Computed values

TaWCrC (space group No. 156) by WC → density of states within about 0.4 eV of the Fermi level 0.796 states/eV per atom
In2Al4AsPSb4 (space group P3m1), +1.12% shear strain between [1-100] and [11-20] by r²SCAN (remark: doubtful: it includes the strain energy of another functional's geometry) → energy relative to the unstrained cell 0.236 meV/atom
NbW4C5 (space group No. 187) by GGA-PBE → volume 10.6 Å³ per atom
BaAl2HfO6 (space group R32) by GGA-PBEsol → density 7.164 g/cm³, mean distance to the nearest neighbour 1.994 Å, lattice constant a 5.342 Å, lattice constant c 13.11 Å, mean distance from the Ba site to its 3 nearest neighbours 2.491 Å
K2NaGaP2 (space group No. 72) by PBE+D4 → volume 25.3 Å³ per atom [lab value: volume 25.56 Å³/atom (diffraction)]
WSSe (space group No. 187) by r²SCAN+rVV10 → calculated smallest direct gap 1.652 eV [lab value: WSSe (alloy, P63/mmc): optical gap 1.77 eV (1 layer, micro-photoluminescence peak)]
GaAl3AsSb3 (space group No. 8) by PBE+D3(BJ) → mean electron mass 0.06 electron masses
KLi2AuO2 (space group No. 44) by MACE-MPA-0 (machine-learned potential) → lowest optical phonon at the zone centre (negative if imaginary) -231.6 cm⁻¹